DFT results

| Compound | Symmetry | Method | Energy of formation [eV per atom] | experiment |
|---|---|---|---|---|
| Hf₄Zr₃N₈ | No. 12 | r2SCAN meta-GGA | -1.89 | - |
| Ba3Ti3O6(BO3)2 | P31m | r2SCAN meta-GGA | -3.22 | - |
| La₄O₄Se₂S | No. 38 | r2SCAN meta-GGA | -3.15 | - |
| AsN₉ | No. 14 | r2SCAN meta-GGA | 0.68 | - |
| ZnBeO₂ | No. 33 | r2SCANh | -2.31 | - |
| TlPd2Te3 | P-3m1 | r2SCAN meta-GGA | -0.41 | - |
| Cs₂ZrO₃ | No. 63 | r2SCAN meta-GGA | -2.67 | - |
| CoAsS | P213 | r2SCAN+rVV10 | -0.51 | - |
| YMg₃Rh | No. 11 | r2SCAN meta-GGA | -0.38 | - |
| Y₂CuS | No. 63 | r2SCAN meta-GGA | -1.28 | - |
| Ti₂NbAl₅ | No. 123 | r2SCAN meta-GGA | -0.42 | - |
| Al₂GeTe | No. 122 | r2SCAN meta-GGA | -0.27 | - |
| La₄S₃ | No. 220 | r2SCAN meta-GGA | -1.90 | - |
| Au₄Cd₁₀As | No. 160 | r2SCAN meta-GGA | -0.09 | - |
| ThW₂SiC | No. 63 | r2SCAN meta-GGA | -0.43 | - |
| BaCuO₂ | No. 63 | r2SCAN meta-GGA | -1.86 | - |
| MgPt₂Ge | No. 63 | r2SCAN+rVV10 | -0.64 | - |
| AlHf₃N₄ | No. 221 | r2SCAN meta-GGA | -1.55 | - |
| Sb₂As₃Se₉ | No. 14 | r2SCAN+rVV10 | -0.07 | - |
| Tl4Mg3F10 | I4/mmm | HSE06+D3 | -2.79 | - |
| orthorhombic GeS2 | Fdd2 | HSE06+D3 | -0.39 | GeS2 (P21/c): formation enthalpy -125 kJ/mol (at 298 K, by fluorine bomb calorimetry) |
| KSnAs | No. 186 | r2SCAN meta-GGA | -0.50 | - |
| Ba₅Au₄ | No. 64 | r2SCAN meta-GGA | -0.72 | - |
| CrSb2S4Br | C2/m | r2SCAN meta-GGA | -0.59 | - |
| HfW7 | Im-3m | r2SCAN meta-GGA | 0.02 | - |
| Ti₈ON₃ | No. 12 | r2SCAN meta-GGA | -1.57 | - |
| BaSr₃Sn₄O₁₂ | No. 6 | r2SCAN meta-GGA | -2.47 | - |
| Mn₂CrSbO₆ | No. 146 | r2SCAN+U | -2.03 | - |
| HfTi₂N | No. 65 | r2SCAN meta-GGA | -1.13 | - |
| Ba8Nb7O24 | P-3m1 | r2SCAN meta-GGA | -3.18 | - |
| Fe3Co4Si | R-3m | r2SCAN meta-GGA | -0.31 | - |
| Ag2ZnSiSe4 | I-4 | r2SCANh | -0.52 | - |